DFT results

| formula | space group | system | functional | result | observed |
|---|---|---|---|---|---|
| Ba₂SrMn₆O₁₅ | C2/m | - | PBE+U | E_f -2.2 eV atom⁻¹ | - |
| HfWO₅ | Pm | -1% biaxial strain in the (001) plane | GGA-PBEsol | V/N 13 Å³/atom | - |
| ordered Hf₀.₂₅Zr₀.₂₅Ti₀.₅O₂ | P422 | - | GGA-PBEsol | E_f -3.4 eV atom⁻¹ | - |
| Hg₃Sb₂ | Pn-3m | on the lattice of Cd3Sb2 | HSE | calculated bandgap energy 0.0 eV | - |
| ordered In₀.₇₅Al₀.₂₅As | Cm | Cm order with 46% unlike pairs | HSEsol | calculated bandgap energy 0.6 eV | - |
| ordered In₀.₇₅Ga₀.₂₅P₀.₇₅As₀.₂₅ | R3m | -2% biaxial strain in the (0001) plane | MACE-MPA-0+D3(BJ) (machine-learned potential) | ΔE vs. the undeformed cell 8.650 meV atom⁻¹; mean biaxial stress (tension positive) -2.806 GPa | - |
| LaScB₂O₆ | R-3 | +0.75% uniaxial strain along [11-20] | vdW-DF-C09 | ΔE vs. the undeformed cell 0.308 meV atom⁻¹; uniaxial stress (+ tensile, − compressive) 1.168 GPa | - |
| MoCr₃Si₄ | R3 | - | r²SCAN | E_f -0.1 eV atom⁻¹ | - |
| ordered Sr₀.₅Ca₀.₅SnO₃ | Fm-3m | - | GGA-PBEsol | E_f -2.2 eV atom⁻¹ | - |
| SnMgGe₂N₄ | Cm | - | r²SCAN | calculated smallest direct gap 1.754 eV | - |
| alpha-zinc orthovanadate | - | - | DFT-LDA | calculated bandgap energy 2.6 eV | band gap 2.96 eV (powder, UV-vis absorption edge with integrating sphere) |
| NbZr3O8 | P-4m2 | -2% biaxial strain in the (001) plane | GGA-PBEsol | V/N 11 Å³/atom | - |
| Li₃AgCl₃Br | I4mm | -1% uniaxial strain along [110] | GGA-PBE | static k value 13 | - |
| FePtNi₂ | Pmmm | - | GGA-PBE | mean density of states in a window of roughly ±0.2 eV centred on E_F 1.069 states/eV per atom; average electron speed at the Fermi level 2.598 10⁵ m/s; electron spin polarization in an energy window around E_F -60.56 %; maximum site-projected spin moment 2.906 μ_B | - |
| CuPt-ordered In₀.₅Ga₀.₅Sb | - | -1% biaxial strain in the (0001) plane | GGA-PBEsol | cell length a 4.423 angstrom; c-axis length 22.06 angstrom; volumetric mass density 5.705 g cm⁻³; avg. NN distance r_NN 2.685 angstrom; distance from antimony to the closest atom in its first coordination shell 2.645 angstrom; longest Sb–neighbour distance in the first coordination sphere 2.815 angstrom | - |
| SrCuZnGe₂ | I-4m2 | +0.75% biaxial strain in the (001) plane | GGA-PBEsol | V/N 19 Å³/atom | - |